Calculated properties

Formula	Space group	System	Method	Remark	Result	observed
MgCuP	P6_3/mmc	-	r²SCAN	-	theoretical density 4.25 g cm⁻³; cohesive energy 3.46 eV/atom; N(EF) 0.07 per eV per atom	-
FeGa2Se4	P-42m	-	r²SCAN	-	theoretical density 5.00 g cm⁻³; energy relative to competing phases 3 meV atom⁻¹; cohesive energy 3.54 eV/atom	-
Na4Cu3MnO10(O2)	P1	-	r²SCAN	-	magnetic moment 0.10 μB/atom	-
PmLuO3	Cm	permittivity: PBEsol	an optimally tuned hybrid (PBE-based, from PBEsol's permittivity)	4f levels left out	calculated Eg^dir − Eg (optimally tuned hybrid) 0.16 eV; tuned short-range Hartree–Fock exchange fraction 25.4 %; spatial spread of the Wannier orbital on which the hybrid functional is tuned 1.24 Å²	-
NaReO4 (sodium rhenate(VII))	Cmcm	-	HSE06	-	calculated energy band gap 6.09 eV	-
Cs2PdBr4 (cesium tetrabromopalladate)	I4/mmm	-	r2SCAN+rVV10	-	average volume per atom 40.8 A^3/atom	-
RbNbF6 (rubidium hexafluoroniobate(V))	R-3	-	r2SCAN0	-	formation enthalpy -3.49 eV/atom	-
Li2MnO2	Immm	-	HSE06	-	formation enthalpy -1.82 eV/atom	-
Th3NbInSn4	Cmcm	-	PBEsol	-	formation enthalpy -0.48 eV/atom	-
LuSBr	Pmmn	-	rev-vdW-DF2	-	theoretical density 5.72 g cm⁻³; energy relative to competing phases -14 meV atom⁻¹	density 5.67 g/cm³ (FeOCl type, X-ray density)
SrBr2 (strontium dibromide)	I4_1/amd	-	r²SCAN	-	average volume per atom 42.7 A^3/atom	SrBr2 (P4/n): volume 32.08 Å³/atom (diffraction)
NiFe2TiO6	Pc	-	r2SCAN+U	-	site magnetic moment (max.) 3.93 Bohr magnetons; saturation magnetisation μ_0M_s 0.00 T; E(lowest non-FM order) − E(FM) -123 meV per magnetic atom	-
MnTa2O5F2	I-4m2	-	r2SCAN+U	-	smaller of the donor d-orbital contribution to the VBM and the acceptor d-orbital contribution to the CBM 7 %	-
LiLu2SbO6	P2_1/c	-	the Bethe-Salpeter equation (on r2SCAN's bands)	-	Eb^BSE (lowest singlet exciton) 0.585 eV; energy offset ΔE of the lowest optically bright exciton from the lowest singlet state 363 meV; total oscillator strength density of the lowest-lying bright exciton 1.01 per nm³; f_osc (first bright exciton, optimal polarization) 3.0 per nm³; exciton singlet–triplet splitting 170.2 meV	-
quaternary Heusler MnCoRhSn	-	-	r²SCAN	-	site magnetic moment (max.) 3.72 Bohr magnetons; saturation magnetisation μ_0M_s 1.04 T; magnitude of the spin polarisation of the Fermi-level density of states 43 %; E(lowest non-FM order) − E(FM) 104 meV per magnetic atom	saturation moment per atom 1.208 μB (5 K, SQUID magnetometry)
Ca4OCl6	P6_3mc	-	DD-r2SCANH	-	calculated energy band gap 8.57 eV	-
C3H2S3	P1	-	rev-vdW-DF2	-	formation enthalpy 0.15 eV/atom	-
Cs2NiSb2	I4/mmm	-	r²SCAN	-	average volume per atom 45.0 A^3/atom	-
Na2W4O13 (sodium tetratungstate)	Cm	-	r2SCAN+rVV10	-	average volume per atom 13.6 A^3/atom	-
TlCl2	I4/mcm	-	r2SCAN+rVV10	-	theoretical density 5.00 g cm⁻³; energy relative to competing phases 23 meV atom⁻¹; cohesive energy 2.69 eV/atom	TlCl2 (scheelite type, I41/a): density 4.64 g/cm³
ZrGa2	Fd-3m	-	r²SCAN	-	average volume per atom 17.0 A^3/atom	ZrGa2 (Cmmm): volume 17.69 Å³/atom (diffraction)
Cs2In3	I4/mmm	-	r²SCAN	-	average volume per atom 40.7 A^3/atom	Cs2In3 (I-4m2): volume 39.42 Å³/atom (diffraction)
MnNi6Al	P4/mmm	-	PBEsol	-	electron-phonon resistivity at 300 K along the direction of highest conductivity 7.83 μΩ-cm; average phonon-limited current spin polarization 67 %; magnitude of the mean phonon-limited current spin polarization 67 %; maximum spin polarization of the phonon-limited current over all directions 68 %	-
TlSe-type In0.5Ga0.5Te	-	-	r²SCAN	-	average volume per atom 30.9 A^3/atom	-
Sr2OI2	Ibam	-	r²SCAN	-	average volume per atom 32.2 A^3/atom	volume 31.09 Å³/atom (173 K, diffraction)
BaSr2IrO5	Immm	-	r²SCAN	-	formation enthalpy -2.37 eV/atom	-
Co2NiGe	Cmcm	-	r²SCAN	-	site magnetic moment (max.) 1.69 Bohr magnetons; saturation magnetisation μ_0M_s 0.00 T; magnitude of the spin polarisation of the Fermi-level density of states 0.0 %; E(lowest non-FM order) − E(FM) -47.4 meV per magnetic atom	-
CsSc5S8	C2/m	-	r²SCAN	-	theoretical density 3.15 g cm⁻³; energy relative to competing phases -5 meV atom⁻¹; cohesive energy 5.35 eV/atom	-
LiMgPtSn	F-43m	-	r²SCAN	-	theoretical density 8.59 g cm⁻³; energy relative to competing phases -38 meV atom⁻¹; cohesive energy 3.77 eV/atom; N(EF) 0.26 per eV per atom	-
LaBiS3	Pnma	-	PBE	-	average volume per atom 25.5 A^3/atom	-
Sr2Fe2O5	Cmmm	-	r2SCAN+U	-	magnetic moment 0.00 μB/atom	-
α-HgI2	P42/nmc	-	vdW-DF3-opt2	-	calculated energy band gap 0.91 eV	band gap 2.13 eV (300 K)